Computed values

[mBEEF] Ga2S3 [Cmc21], sheet, 2 layers: electron affinity = 4.80 eV
[r2SCAN meta-GGA] Rb2PBr5 [I4mm], (1 0 0) surface, 11.6-Å-thick slab: electron affinity = 3.34 eV
[MVS] TlCuS [P4/nmm], sheet, 2 layers: electron affinity = 2.76 eV
[mBEEF] SnSe [I4/mmm], (110) surface, 9.1 Å film: electron affinity = 4.19 eV [experiment: SnSe (orthorhombic (GeS-type, Pnma)): electron affinity 4.03 eV ((100) face, photoemission plus optical absorption)]
[AM05] Li2PdI6, potassium atom occupying a lithium lattice site in a sheet, 1 in every 8 substituted: electron affinity = 5.37 eV
[r2SCAN meta-GGA] AgCuAl2Te4 [I-42m], (1 0 0) surface, 9.1-Å-thick slab: electron affinity = 4.22 eV
[rSCAN] tetragonal bismuth(III) oxychloride, 2D sheet, number of layers: 2: electron affinity = 4.71 eV
[r2SCAN meta-GGA] BaPbHgO2Br2 [Cm], (010) surface, 8.2 Å film: electron affinity = 2.20 eV
[HSE12s] ZnSnBi2 [I-42d], (1 1 0) surface, 9.1-Å-thick slab: electron affinity = 4.23 eV
[r2SCAN meta-GGA] Cs2KIrF6 [Fm-3m], (110) surface, 12.8 Å film: electron affinity = 1.47 eV
[MVS] LiSrBi [P4/nmm], (1 0 0) surface, 7.2-Å-thick slab: electron affinity = 1.73 eV
[GAM] ordered Rb0.8K0.2F [I4/mmm], (1 0 0) surface, 7.9-Å-thick slab: electron affinity = 0.88 eV
[vdW-DF-cx] ordered In0.5Ga0.5S [P6_3mc], 2D sheet, 1-layer-thick film (remark: doubtful): electron affinity = 4.32 eV
[DFT-LDA] cadmium(II) telluride [Pbca], (1 1 0) surface, 9.0-Å-thick slab: electron affinity = 4.60 eV [experiment: CdTe (zinc blende, F-43m): electron affinity 4.3 eV]
[HSE06 hybrid DFT] YZnSbO [P4/nmm], (1 0 0) surface, 8.1-Å-thick slab: electron affinity = 2.29 eV
[r2SCAN meta-GGA] chalcopyrite copper gallium ditelluride, (1 1 0) surface, 4.2-Å-thick slab: electron affinity = 3.69 eV